Calculated properties

* tetragonal B2C2Er in No. 127: r2SCAN meta-GGA volume 9.9 Å³ per atom; vs measured: volume = 9.97 Å³/atom (diffraction)
* alpha-BiO5PbV: r2SCAN meta-GGA electron effective mass 4.20 electron masses
* monoclinic F4Li2Sn in No. 12: r2SCAN+rVV10 magnetic moment 0.00 μB per atom
* rhombohedral Br3Ca2I3Na2 in No. 146: BEEF-vdW calculated least direct gap 3.83 eV
* CaNi2Si2 in I4/mmm: r2SCAN meta-GGA formation energy -0.65 eV per atom
* LuSbTe in P4/nmm: r2SCAN meta-GGA volume 27.1 Å³ per atom
* M'-yttrium tantalate in No. 13: a calculation of effective masses (r2SCAN on HSE06's structure, without spin-orbit coupling) distance from the holes' edge to the other spin's 0.00 eV
* Nb4CoGe in I422: r2SCAN meta-GGA formation energy -0.29 eV per atom
* Ba3Ce2O7 in Cmc21: HSE06 hybrid DFT calculated least direct gap 4.12 eV
* triclinic Cl3IPd2 in No. 1: HSE06 hybrid DFT calculated band gap 1.38 eV
* monoclinic vanadium dioxyfluoride in No. 9, start: r²SCAN: G0W0 from r2SCAN least direct gap by G0W0 from r2SCAN 3.89 eV, excess of the least direct gap over the band gap by G0W0 from r2SCAN 0.03 eV
* RuP2 in Fm-3m: r2SCAN meta-GGA formation energy -0.20 eV per atom
* monoclinic CuTe6Th2 in No. 6: a sum over the Fermi surface (r2SCAN on LDA's structure, without spin-orbit coupling) spin polarisation of the current, negative for the minority spin 0.0 %
* tetragonal Pd3SbSr in No. 99: r2SCAN meta-GGA volume 21.9 Å³ per atom
* LaAsTe4 in P4mm, no spin: r2SCAN+D4 calculated band gap 0.00 eV
* monoclinic lithium gallium hydride in No. 14: r2SCAN+rVV10 magnetic moment 0.00 μB per atom